Sr3ZnPdO6 in R-3c / DFT (r2SCAN) / shear modulus 60.4 GPa / Young's modulus 155 GPa / Poisson ratio 0.29 / density 5.95 g/cm³ / hydrostatic bulk modulus 120 GPa / universal anisotropy index 0.25
hexagonal LaMn3Ge2 in P6_3/mmc, no. 194 / DFT (r2SCAN) / shear modulus 33.8 GPa / Young's modulus 87.9 GPa / Poisson ratio 0.30 / density 6.46 g/cm³ / hydrostatic bulk modulus 73.6 GPa / universal anisotropy index 0.60
TaV3Ga2C2 in P3m1 / DFT (r2SCAN) / shear modulus 126 GPa / Young's modulus 309 GPa / Poisson ratio 0.23 / density 8.29 g/cm³ / hydrostatic bulk modulus 191 GPa / universal anisotropy index 0.17
rhombohedral RbRuF6 in R-3m, no. 166 / DFT (r2SCAN) / shear modulus 8.4 GPa / Young's modulus 22.0 GPa / Poisson ratio 0.31 / density 3.85 g/cm³ / hydrostatic bulk modulus 19.1 GPa / universal anisotropy index 2.2
SrCa4Zn5 in P4/mmm / DFT (r2SCAN) / shear modulus 23.9 GPa / Young's modulus 58.3 GPa / Poisson ratio 0.22 / density 3.77 g/cm³ / hydrostatic bulk modulus 34.7 GPa / universal anisotropy index 0.46
MnGaNbO6 in P42nm / r2SCAN+U / shear modulus 113 GPa / Young's modulus 292 GPa / Poisson ratio 0.29 / density 5.61 g/cm³ / hydrostatic bulk modulus 227 GPa / universal anisotropy index 1.3
triclinic C8H8DyNO9 in P-1, no. 2 / r2SCAN+rVV10 / shear modulus 11.4 GPa / Young's modulus 30.8 GPa / Poisson ratio 0.35 / density 2.61 g/cm³ / hydrostatic bulk modulus 30.7 GPa / universal anisotropy index 7.6
Ca2LaAu3 in Cmmm / DFT (r2SCAN) / shear modulus 24.2 GPa / Young's modulus 64.3 GPa / Poisson ratio 0.33 / density 9.10 g/cm³ / hydrostatic bulk modulus 61.3 GPa / universal anisotropy index 0.05
Y3RhPt2In2Sn in Amm2 / DFT (r2SCAN) / shear modulus 42.8 GPa / Young's modulus 114 GPa / Poisson ratio 0.33 / density 9.55 g/cm³ / hydrostatic bulk modulus 110 GPa / universal anisotropy index 0.44
orthorhombic PtAu5 in Cmmm, no. 65 / DFT (r2SCAN) / shear modulus 25.6 GPa / Young's modulus 73.2 GPa / Poisson ratio 0.43 / density 19.1 g/cm³ / hydrostatic bulk modulus 170 GPa / universal anisotropy index 1.1
triclinic SrVO3 in P-1, no. 2 / r2SCAN+U / shear modulus 31.0 GPa / Young's modulus 80.9 GPa / Poisson ratio 0.30 / density 4.29 g/cm³ / hydrostatic bulk modulus 62.3 GPa / universal anisotropy index 1.9 [expt.: SrVO3 (Pm-3m): shear modulus = 90 GPa, Young's modulus = 224 GPa]
orthorhombic Sc3Zr2Ag3 in Immm, no. 71 / DFT (r2SCAN) / shear modulus 28.4 GPa / Young's modulus 76.7 GPa / Poisson ratio 0.35 / density 6.37 g/cm³ / hydrostatic bulk modulus 85.6 GPa / universal anisotropy index 1.6
rhombohedral BaTi4S8 in R-3m, no. 166 / DFT (r2SCAN) / shear modulus 27.1 GPa / Young's modulus 67.1 GPa / Poisson ratio 0.24 / density 3.10 g/cm³ / hydrostatic bulk modulus 40.5 GPa / universal anisotropy index 2.0
orthorhombic ZrZnIn in Amm2, no. 38 / DFT (r2SCAN) / shear modulus 57.9 GPa / Young's modulus 145 GPa / Poisson ratio 0.25 / density 7.63 g/cm³ / hydrostatic bulk modulus 97.5 GPa / universal anisotropy index 0.40
Ni7B3 in P63mc / DFT (r2SCAN) / shear modulus 74.0 GPa / Young's modulus 202 GPa / Poisson ratio 0.36 / density 8.23 g/cm³ / hydrostatic bulk modulus 243 GPa / universal anisotropy index 0.22
tetragonal FeCo7 in P4/mmm, no. 123 / DFT (r2SCAN) / shear modulus 81.5 GPa / Young's modulus 216 GPa / Poisson ratio 0.32 / density 8.88 g/cm³ / hydrostatic bulk modulus 205 GPa / universal anisotropy index 2.8
tetragonal SrRh4As3 in P4/mmm, no. 123 / DFT (r2SCAN) / shear modulus 49.4 GPa / Young's modulus 129 GPa / Poisson ratio 0.30 / density 8.28 g/cm³ / hydrostatic bulk modulus 99.1 GPa / universal anisotropy index 1.1
trigonal MgIr2Zn3Ge2 in P3m1, no. 156 / DFT (r2SCAN) / shear modulus 60.9 GPa / Young's modulus 160 GPa / Poisson ratio 0.31 / density 9.86 g/cm³ / hydrostatic bulk modulus 137 GPa / universal anisotropy index 0.67
tetragonal NbPd4Zn5 in P4/mmm, no. 123 / DFT (r2SCAN) / shear modulus 50.4 GPa / Young's modulus 137 GPa / Poisson ratio 0.36 / density 9.80 g/cm³ / hydrostatic bulk modulus 159 GPa / universal anisotropy index 3.9
SrYCuTe3 in P21/m / r2SCAN+rVV10 / shear modulus 21.7 GPa / Young's modulus 55.5 GPa / Poisson ratio 0.28 / density 5.65 g/cm³ / hydrostatic bulk modulus 41.0 GPa / universal anisotropy index 0.85
YCo4Sn2Ge4 in I-42m / DFT (r2SCAN) / shear modulus 67.0 GPa / Young's modulus 172 GPa / Poisson ratio 0.28 / density 7.92 g/cm³ / hydrostatic bulk modulus 133 GPa / universal anisotropy index 0.54
ZrTiSi2 in Pmn21 / DFT (r2SCAN) / shear modulus 101 GPa / Young's modulus 248 GPa / Poisson ratio 0.23 / density 5.00 g/cm³ / hydrostatic bulk modulus 151 GPa / universal anisotropy index 0.32
hP16-WB3 / DFT (r2SCAN) / shear modulus 254 GPa / Young's modulus 594 GPa / Poisson ratio 0.17 / density 9.81 g/cm³ / hydrostatic bulk modulus 298 GPa / universal anisotropy index 0.17
monoclinic Sr2CaSbO6 in P2_1/c, no. 14 / DFT (r2SCAN) / shear modulus 54.0 GPa / Young's modulus 140 GPa / Poisson ratio 0.29 / density 5.02 g/cm³ / hydrostatic bulk modulus 114 GPa / universal anisotropy index 0.20
tetragonal MnCo2InC in P4/mmm, no. 123 / DFT (r2SCAN) / shear modulus 79.6 GPa / Young's modulus 201 GPa / Poisson ratio 0.26 / density 8.24 g/cm³ / hydrostatic bulk modulus 138 GPa / universal anisotropy index 0.25
CaPdAg4 in F-43m / DFT (r2SCAN) / shear modulus 29.8 GPa / Young's modulus 80.0 GPa / Poisson ratio 0.34 / density 8.34 g/cm³ / hydrostatic bulk modulus 85.4 GPa / universal anisotropy index 0.23
tetragonal HfNb3Mo2 in P4/mmm, no. 123 / DFT (r2SCAN) / shear modulus 47.3 GPa / Young's modulus 130 GPa / Poisson ratio 0.38 / density 10.1 g/cm³ / hydrostatic bulk modulus 179 GPa / universal anisotropy index 1.8
orthorhombic CaYNi4In2 in Pmm2, no. 25 / DFT (r2SCAN) / shear modulus 43.1 GPa / Young's modulus 111 GPa / Poisson ratio 0.29 / density 6.94 g/cm³ / hydrostatic bulk modulus 85.4 GPa / universal anisotropy index 1.2
triclinic RbTiI3 in P1, no. 1 / r2SCAN+U+rVV10 / shear modulus 4.8 GPa / Young's modulus 13.0 GPa / Poisson ratio 0.35 / density 4.38 g/cm³ / hydrostatic bulk modulus 14.9 GPa / universal anisotropy index 0.57
orthorhombic Y2Al2Sn in Cmmm, no. 65 / DFT (r2SCAN) / shear modulus 45.7 GPa / Young's modulus 112 GPa / Poisson ratio 0.22 / density 5.06 g/cm³ / hydrostatic bulk modulus 66.2 GPa / universal anisotropy index 0.67
orthorhombic BaCa2ZnS4 in Cmcm, no. 63 / DFT (r2SCAN) / shear modulus 31.1 GPa / Young's modulus 78.4 GPa / Poisson ratio 0.26 / density 3.52 g/cm³ / hydrostatic bulk modulus 54.5 GPa / universal anisotropy index 0.42
cubic V4SiSe8 in F-43m, no. 216 / DFT (r2SCAN) / shear modulus 39.1 GPa / Young's modulus 95.4 GPa / Poisson ratio 0.22 / density 5.32 g/cm³ / hydrostatic bulk modulus 56.6 GPa / universal anisotropy index 0.12